A 2D sheet of TiPtS2Se2 (in the unit cell of SnPtS2Se2) was studied in r2SCAN, where its mean distance to the nearest neighbour equals 2.443 Å, its height between the outermost atoms equals 2.782 Å and its mean distance from the Ti site to its 6 nearest neighbours equals 2.551 Å.

tetragonal hafnium dioxide (under +3% shear between [100] and [001]) was studied in PBE (remark: without LO-TO splitting), where its highest zone-center phonon equals 661 cm-1. When unstrained HfO2 (P21/c) is measured, the highest zone-centre phonon is 773 cm⁻¹ (Raman scattering).

cubic PbTaSbO6 (F-43m) was studied in PBE, where its volume equals 14.2 Å³/atom.

rhombohedral BiIn2SbTe6 (R3m) ((001) in-plane biaxial strain of -1%) was studied in PBE+D3(BJ), where its energy relative to the unstrained cell equals 1.214 meV/atom and its mean in-plane stress, positive in tension equals -0.624 GPa.

Within r2SCAN, Y3In4N7 (C2/m) is found to have a density of 7.230 g/cm³, a mean distance to the nearest neighbour of 2.355 Å, a lattice constant a of 14.82 Å, a lattice constant b of 3.390 Å, a lattice constant c of 8.156 Å and a β of the conventional cell of 112.5 °.

monoclinic CdSiN2 (Cm) was studied in PBEsol, where its density equals 5.792 g/cm³, its mean distance to the nearest neighbour equals 1.833 Å, its lattice constant a equals 5.401 Å, its lattice constant b equals 3.118 Å, its lattice constant c equals 5.738 Å and its β of the conventional cell equals 90.00 °.

Within revPBE, monoclinic ZrTi3Si2Ge2 (Pm) ((001) in-plane biaxial strain of -0.5%) is found to have a density of states within about 0.2 eV of the Fermi level of 0.387 states/eV per atom.

Within PBE, tetragonal tungstic oxide (P4/nmm) (uniaxial [110] strain of +1%) (remark: without LO-TO splitting) is found to have a highest zone-center phonon of 1002 cm-1.

Within MACE-MPA-0 (machine-learned potential), tetragonal CaOsO2S (P4/mmm) (remark: doubtful: it relaxed to a cell whose proportions differ from the given one's by over 8%) is found to have a formation energy of -1.39 eV/atom.

monoclinic WMoS3Se (Cm) was studied in GFN1-xTB (tight binding) (remark: doubtful: it relaxed to a cell whose proportions differ from the given one's by over 8%), where its volume equals 17.5 Å³/atom.

trigonal Sc2Ge2Te5 (P-3m1) was studied in LDA, where its hole mass (harmonic mean over directions) equals 0.651 m_e.

GeSi2O6 (C222) (-0.8% uniaxial strain along [001]) was studied in rigid-ion Morse (force field), where its energy relative to the unstrained cell equals 0.259 meV/atom and its uniaxial stress, positive in tension equals -0.685 GPa.

trigonal Co2NiSi6 (P-3m1) ((0001) in-plane biaxial strain of -3.6%) was studied in SevenNet-0 (machine-learned potential), where its volume equals 12.7 Å³/atom.

Within rev-vdW-DF2, Pd2Si (P63/mmc) (on the lattice of Ni2Si) is found to have a calculated band gap of 0.00 eV. In experiments on unstrained Pd2Si (P-62m), the band gap is 0 eV (a metal, no gap).

CsCl-type sodium iodide was studied in PET-MAD-S 1.6 (machine-learned potential), where its volume equals 32.2 Å³/atom. In the lab, NaI (Fm-3m) shows a volume of 33.90 Å³/atom (diffraction).

orthorhombic CoNi3Si8 (Cmmm) was studied in LDA, where its density of states within about 0.4 eV of the Fermi level equals 0.214 states/eV per atom.

Ba2SiN2Cl2 (C2/m) (at 2 GPa) was studied in PBEsol, where its volume equals 23.9 Å³/atom.

Within PBE+D3(BJ), trigonal In2Ga3AlN6 (P3m1) is found to have a calculated smallest direct gap of 0.463 eV.

Within LDA, cubic KNbCl6 (potassium hexachloroniobate(V)) (F-43m) ((001) in-plane biaxial strain of +2.4%) (remark: without LO-TO splitting) is found to have a highest zone-center phonon of 378 cm-1.

Within PBE, cubic NiGe (nickel monogermanide) (F-43m) is found to have a density of states within about 0.2 eV of the Fermi level of 0.545 states/eV per atom, a mean Fermi velocity of 7.597 10⁵ m/s and an energy relative to the Pm-3m structure of 337.3 meV/atom.

Within LAK, MgZnSe2 (P3m1) is found to have a hole mass (harmonic mean over directions) of 0.447 m_e and an energy relative to the R3m structure of 1.87 meV/atom.

orthorhombic In2AlN3 (Cmc21) was studied in PBEsol, where its volume equals 13.6 Å³/atom.

trigonal ScGaAl2N4 (P3m1) (P3m1 ordering, 40% unlike pairs) was studied in MACE-MPA-0 (machine-learned potential), where its energy relative to the P3m1 order with 20% unlike pairs equals 6.020 meV/atom.

tetragonal Pb2TiSnO6 (P4/mmm) was studied in PBE, where its density equals 8.475 g/cm³, its mean distance to the nearest neighbour equals 2.155 Å, its lattice constant a equals 4.058 Å, its lattice constant c equals 8.055 Å and its mean distance from the Ti site to its 6 nearest neighbours equals 1.998 Å.